GdMn2Ge2 (I4/mmm): calculated and measured properties

Lattice constant a. Calculations give 3.957 Å with DFT (PBE). Experiment gives 4.031 Å (ThCr2Si2 type, powder, X-ray diffraction) and 4.026 Å (polycrystal, 295 K, powder X-ray diffraction).

Net moment. Calculations give 0 μB/atom with DFT (r2SCAN), 2.175 μB/atom with LDA (VWN) and 2.211 μB/atom with DFT (PBE). Experiment gives 0.62 μB (saturation moment per atom, tetragonal ThCr2Si2-type, 5 K, vibrating sample magnetometry) and 0.72 μB (saturation moment per atom, ThCr2Si2 type, 4.2 K, at 120 kOe).

Lattice constant c. Calculations give 10.89 Å with DFT (PBE). Measurements give 10.9 Å (ThCr2Si2 type, powder, X-ray diffraction).